Simulation summary

Formula & Symmetry & Case & Method & Atomic volume [A^3/atom] & measured \\
\hline
BiLuBa$_2$O$_6$ & Fm$\bar{3}$m, no. 225 & - & PBEsol & 15 & - \\
MnSrSO$_6$ & P312, no. 149 & - & HSE06 & 12 & - \\
Ti5Pd & P4/mmm & +0.8% uniaxial strain along [001] & EAM (force field) & 18 & - \\
Al$_6$AsP$_5$ & Cm, no. 8 & uniaxially strained by -2% along [001] & PET-MAD-S 1.6 (machine-learned potential) & 21 & - \\
vanadium(IV) oxide & Pbcn, no. 60 & - & PBEsol & 10 & VO2 (P21/c): volume = 9.84 Å³/atom (diffraction) \\
rock-salt gallium monotelluride & Fm$\bar{3}$m, no. 225 & uniaxially strained by +0.75% along [001] & HSE06 & 25 & unstrained GaTe (C2/m): volume = 29.94 Å³/atom (diffraction) \\
Sn$_4$Au$_2$La$_3$ & C2/m, no. 12 & - & r²SCAN+rVV10 & 28 & - \\
CoRuTa & P6$_3$/mmc, no. 194 & - & r²SCAN-L & 14 & - \\
Li2MgSn & F-43m & - & PBEsol & 19 & - \\
Ni$_4$ZrMg & F$\bar{4}$3m, no. 216 & - & EAM (force field) & 14 & - \\
V4ZnAlC2 & P-6m2 & +1% uniaxial strain along [1-100] & r²SCAN+D3(BJ) & 12 & - \\
NbSrO$_3$ & P6$_3$mc, no. 186 & pressure: 15 GPa & PBEsol & 12 & NbSrO3 (Pnma) at ambient pressure: volume = 13.07 Å³/atom (diffraction) \\